DFT results

In experiments on LiH (Fm-3m), the electronic permittivity is 3.6 (NaCl type, infrared reflectivity oscillator fit). DFT-LDA predicts that lithium hydride (LiH) [Fm-3m, No. 225] has an ε_∞ (isotropic average) of 5.007.
GGA-PBEsol predicts that cadmium metagermanate (CdGeO3) [R-3c, No. 167] (remark: doubtful) has an ε_∞ (isotropic average) of 5.209 and an orientationally averaged refractive index in the long-wavelength limit of 2.282.
GGA-PBE gives ScCu2InO4 [P-3m1, No. 164] (remark: doubtful) an ε_∞ (isotropic average) of 5.657 and an orientationally averaged refractive index in the long-wavelength limit of 2.378.
GGA-PBEsol predicts that anti-Ruddlesden-Popper Ca4Sb2O [I4/mmm] (+0.8% biaxial strain in the (001) plane) (remark: doubtful) has an ε_∞ (isotropic average) of 9.886 and an orientationally averaged refractive index in the long-wavelength limit of 3.144.
GGA-PBE gives zinc silicon nitride (ZnSiN2) [R3m, No. 160] (remark: doubtful) an ε_∞ (isotropic average) of 6.301.
GGA-PBE gives SnSi4C5 [I-4m2, No. 119] (remark: doubtful) an ε_∞ (isotropic average) of 7.597 and an orientationally averaged refractive index in the long-wavelength limit of 2.756.
GGA-PBE gives double perovskite barium yttrium tantalate [Fm-3m, No. 225] an ε_∞ (isotropic average) of 4.608, an orientationally averaged refractive index in the long-wavelength limit of 2.147 and a birefringence Δn (n_e − n_o) of 0.000.
GGA-PBE gives InAlN2 [P3m1, No. 156] (+2% axial strain in the [0001] direction) (remark: doubtful) an ε_∞ (isotropic average) of 6.972.
As measured, LiF (Fm-3m) has an electronic permittivity of 1.92 and a refractive index of 1.394. GGA-PBE predicts that griceite (lithium fluoride) has an ε_∞ (isotropic average) of 2.042, an orientationally averaged refractive index in the long-wavelength limit of 1.429 and a birefringence Δn (n_e − n_o) of 0.000.
When BP (zincblende, F-43m) is measured, the electronic permittivity is 8.6. DFT-LDA predicts that wurtzite boron phosphide has an ε_∞ (isotropic average) of 9.157.
Measurements on unstrained HfO2 (phase not stated) find an electronic permittivity of 4 (refractive index squared). GGA-PBE gives rutile hafnia (+1.2% axial strain in the [100] direction) an ε_∞ (isotropic average) of 4.698.
GGA-PBE predicts that MgCdZn2O4 [Amm2] (-0.75% uniaxial strain along [010]) (remark: doubtful) has an ε_∞ (isotropic average) of 5.026 and an orientationally averaged refractive index in the long-wavelength limit of 2.242.